DFT results

| Compound | Space group | System | Theory | Remark | Result | experimental value |
|---|---|---|---|---|---|---|
| tetragonal TiCu4 | I4/m | - | mBEEF | doubtful: it includes the strain energy of another functional's geometry | formation energy -0.11 eV/atom | TiCu4 (Pnma): formation enthalpy = -27.65 kJ/mol, or -0.05731 eV/atom (calorimetry) |
| hexagonal titanium monoxide | P-62m | - | PBEsol | - | K0 239 GPa | - |
| trigonal SnSiO4 | P312 | P312 site ordering, fraction of unlike pairs = 88% | PBEsol | - | average volume per atom 19.3 Å³ per atom | - |
| tetragonal SrNi2P2 | I4/mmm | - | PBEsol | - | density of states N(E) averaged over approximately EF ± 0.2 eV 0.630 states/eV per atom | - |
| rhombohedral CoRh3Sb4S4 | R3 | - | evGW@r²SCAN | - | calculated VBM–CBM gap 1.58 eV | - |
| tetragonal Lu2CuO4 | I4/mmm | - | PBEsol | - | density of states N(E) averaged over approximately EF ± 0.2 eV 0.095 states/eV per atom | - |
| trigonal PbCd2SSe2 | P3m1 | in the unit cell of PbGe2SSe2 | HSE06 | - | calculated VBM–CBM gap 0.76 eV | - |
| monoclinic calcium disulfide | C2/c | - | HSE06 | doubtful | hole conductivity effective mass (directional harmonic mean) 1.053 m_e | - |